Ca4Fe3B2C3 (C2/m, no. 12) by PBE → net magnetization 0.48 Bohr magnetons per atom
TaNbO4 (Cmmm, no. 65), at 12 gigapascals by PBE → largest Nb–ligand distance in the first coordination shell 2.061 angstrom, (V − V0)/V0 -4.379 %
CuZn2GaSe4 (R3m, no. 160), biaxial ε∥ = +2%, (0001) plane by MACE-MPA-0 (machine-learned potential) → energy difference ΔE with respect to the unstrained lattice 5.700 meV per atom, mean in-plane normal stress in the tension-positive convention 1.861 GPa
Pt2Si (P63/mmc), at 20 GPa by MACE-MPA-0 (machine-learned potential) → volume 13.8 Å³ per atom [experiment: Pt2Si (I4/mmm) at ambient pressure: volume = 15.49 Å³/atom (diffraction)]
BaAl2B2O7 (R32, no. 155) by PBEsol → lowest zone-center optical phonon frequency (negative if imaginary) 30.53 1/cm, average ε∞ 2.537, direction-averaged n(0) 1.593, double refraction (ne − no) -0.087 [experiment: electronic permittivity = 2.3 (along c, square of the refractive index at the longest measured wavelength)]
Cs2NaYF6 (Fm-3m) by LDA → unit-cell parameter a 8.783 angstrom, D_calc 4.819 g cm⁻³, average nearest-neighbour interatomic distance 2.346 angstrom [experiment: a = 9.075 Å (powder, diffraction)]
Zr3N2O3 (Cmcm, no. 63), +0.5% uniaxial deformation along [001] by PBEsol → energy difference ΔE with respect to the unstrained lattice 0.256 meV per atom, σ_uniaxial (tensile > 0) 1.249 GPa
B2 TiCu (Pm-3m, no. 221), initialized in the CsCl-type phase by PBE → E_form -0.06 eV per atom [experiment: TiCu (P4/nmm): formation enthalpy = -22.2 kJ/mol (powder, calorimetry)]
FeRu (P4/mmm, no. 123), -1% uniaxial deformation along [100] by SevenNet-l3i5 (machine-learned potential) → volume 12.2 Å³ per atom
Ti3AlC2 (P63/mmc) by PBEsol → volume 12.4 Å³ per atom
NbWReS6, 2D slab by LDA → calculated band-gap energy 1.27 eV
RbYS2 (R-3m, no. 166), biaxial ε∥ = -1%, (11-20) plane by PBE → lowest zone-center optical phonon frequency (negative if imaginary) 75.22 1/cm
HfVO4 (R-3m, no. 166) by CHGNet 0.3.0 (machine-learned potential) (remark: without LO-TO splitting) → highest optical phonon frequency at Γ 603 1/cm
Cu6SnSb (Pmm2, no. 25) by rev-vdW-DF2 → average DOS within approximately ±0.2 eV of the Fermi level 0.244 states/eV per atom
ZnSiBi2 (P4/mmm) by vdW-DF → E_form 0.45 eV per atom
ScTaO4 (I-4m2, no. 119) by MACE-MPA-0 (machine-learned potential) (remark: without LO-TO splitting) → highest optical phonon frequency at Γ 643 1/cm